Simulation summary

With GGA-PBEsol, we obtain for InCu3O2 (space group R-3m) (at 7.5 GPa) a lattice constant a of 5.476 Å, a lattice constant c of 9.643 Å, a density of 6.713 g/cm³, a mean distance to the nearest neighbour of 1.904 Å, a shortest distance from O to its first shell of neighbours of 1.824 Å and a longest distance from O to its first shell of neighbours of 1.824 Å.
Calculations on CaZn2P2 (space group P-3m1) (+1.5% biaxial strain in the (11-20) plane) with GGA-PBEsol yield a lattice constant a of 4.025 Å, a lattice constant c of 6.833 Å, a density of 4.078 g/cm³, a mean distance to the nearest neighbour of 2.513 Å, a shortest distance from Zn to its first shell of neighbours of 2.412 Å and a longest distance from Zn to its first shell of neighbours of 2.524 Å. In the lab, unstrained CaZn2P2 (trigonal P-3m1 Zintl phase) shows a = 4.038, c = 6.836 Å (powder X-ray diffraction refinement).
With GGA-PBEsol, we obtain for hcp Co (space group P63/mmc) a lattice constant a of 2.454 Å, a lattice constant c of 3.963 Å, a density of 9.470 g/cm³ and a mean distance to the nearest neighbour of 2.436 Å. In experiments on Co (P63/mmc), a = 2.507, c = 4.069 Å (hcp, 298 K) and the density is 8.9 g/cm³ (α, hexagonal).
With r²SCAN, we obtain for WAg (space group Cmmm) a lattice constant a of 2.980 Å, a lattice constant b of 4.469 Å, a lattice constant c of 4.972 Å, a density of 14.63 g/cm³ and a mean distance to the nearest neighbour of 2.686 Å.
Calculations on Mg7SeTe6 (space group R-3m) (-1.2% biaxial strain in the (0001) plane) with GGA-PBE yield a lattice constant a of 4.129 Å, a lattice constant c of 72.13 Å, a density of 4.747 g/cm³, a mean distance to the nearest neighbour of 2.930 Å, a shortest distance from Se to its first shell of neighbours of 2.835 Å and a longest distance from Se to its first shell of neighbours of 2.835 Å.
Calculations on YIn3N4 (space group Cmmm) (+1.5% biaxial strain in the (100) plane) with GGA-PBE yield a lattice constant a of 6.643 Å, a lattice constant b of 9.603 Å, a lattice constant c of 3.452 Å, a density of 7.381 g/cm³, a mean distance to the nearest neighbour of 2.381 Å and a shortest distance from N to its first shell of neighbours of 2.358 Å.
Calculations on Ga2NP (space group P3m1) with GGA-PBEsol yield a lattice constant a of 3.503 Å, a lattice constant c of 5.844 Å, a density of 4.930 g/cm³ and a mean distance to the nearest neighbour of 2.065 Å.
Calculations on NbMoNi6 (space group P-6m2) (at 2.5 GPa) with GGA-PBEsol yield a lattice constant a of 5.024 Å, a lattice constant c of 4.227 Å, a density of 9.721 g/cm³ and a mean distance to the nearest neighbour of 2.488 Å.
Calculations on CdCr3O7 (space group R-3) with PBE+U yield a lattice constant a of 7.790 Å and a lattice constant c of 15.93 Å.
With r²SCAN, we obtain for GeSi2C2Sn (space group Imm2) a lattice constant a of 3.114 Å, a lattice constant b of 11.48 Å, a lattice constant c of 4.973 Å, a density of 5.074 g/cm³, a mean distance to the nearest neighbour of 2.047 Å and a shortest distance from Sn to its first shell of neighbours of 2.401 Å.
Calculations on CsCaI2Br (space group Pmmm) (-2% biaxial strain in the (001) plane) with GGA-PBEsol yield a lattice constant a of 4.381 Å, a lattice constant b of 5.437 Å, a lattice constant c of 8.352 Å, a density of 4.230 g/cm³, a mean distance to the nearest neighbour of 3.138 Å and a shortest distance from Br to its first shell of neighbours of 2.718 Å. Experiment gives CsCaI2Br (phase not stated) a density of 3.9 g/cm³ (single crystal, Eu-doped).
With GGA-PBEsol, we obtain for MgFe2O4 (magnesium ferrite) (space group I41/amd) a lattice constant a of 5.862 Å, a lattice constant c of 8.607 Å, a density of 4.491 g/cm³, a mean distance to the nearest neighbour of 1.982 Å, a shortest distance from Fe to its first shell of neighbours of 1.987 Å and a longest distance from Fe to its first shell of neighbours of 2.056 Å. As measured, MgFe2O4 (magnesioferrite, Fd-3m) has a density of 4.487 g/cm³.
Calculations on V2HfTa2C5 (space group Immm) (+0.8% biaxial strain in the (010) plane) with r²SCAN yield a lattice constant a of 3.130 Å, a lattice constant b of 4.395 Å, a lattice constant c of 15.57 Å, a density of 10.89 g/cm³, a mean distance to the nearest neighbour of 2.157 Å and a shortest distance from Ta to its first shell of neighbours of 2.178 Å.
With GGA-PBEsol, we obtain for Ag5PS4Cl2 (space group Amm2) a lattice constant a of 7.309 Å, a lattice constant b of 11.11 Å, a lattice constant c of 6.065 Å, a density of 5.190 g/cm³ and a mean distance to the nearest neighbour of 2.322 Å. In experiments on it, a = 7.409, b = 11.143, c = 6.258 Å (diffraction, on the paper's own axes).
Calculations on AlB7N8 (space group Cmm2) (-0.5% uniaxial strain along [100]) with PBE+D3(BJ) yield a lattice constant a of 5.161 Å, a lattice constant b of 12.94 Å, a lattice constant c of 4.486 Å, a density of 2.380 g/cm³, a mean distance to the nearest neighbour of 1.469 Å and a shortest distance from Al to its first shell of neighbours of 1.685 Å.
With GGA-PBEsol, we obtain for Hf2ZrCr2N5 (space group R3m) (+0.5% biaxial strain in the (0001) plane) a lattice constant a of 3.132 Å, a lattice constant c of 36.61 Å, a density of 9.968 g/cm³, a mean distance to the nearest neighbour of 2.154 Å, a shortest distance from Zr to its first shell of neighbours of 2.239 Å and a longest distance from Zr to its first shell of neighbours of 2.275 Å.